DFT results

Al1 In3 N3 Sb1 [No. 156] (fixed In3AlN3As cell) was studied in r²SCAN, where its lowest optical phonon at the zone centre (negative if imaginary) equals 35.90 cm⁻¹.
I5 Li1 Sn2 [No. 5] was studied in GGA-PBEsol, where its bulk modulus equals 14 GPa.
MgScSi2 [P4/mmm] was studied in MS-B86bl, where its formation energy equals -0.25 eV per atom.
In the lab, Ga (Cmcm) shows a volume of 18.68 Å³/atom (257 K, diffraction). Within GGA-PBEsol, Ga [No. 63] is found to have a volume of 18.0 Å³ per atom.
Hf2 N1 [No. 164] was studied in HSE (remark: doubtful: it includes the strain energy of another functional's geometry), where its formation energy equals -1.29 eV per atom.
F5 In1 Zn1 [No. 15] was studied in r²SCAN, where its volume equals 13.5 Å³ per atom.
Br2 Cs1 I4 In2 Y1 [No. 1] was studied in GW (G0W0@r²SCAN), where its theoretical band gap equals 3.90 eV.
Au1 O2 Sb1 [No. 11] was studied in LDA, where its mean electron effective mass equals 0.59 electron masses.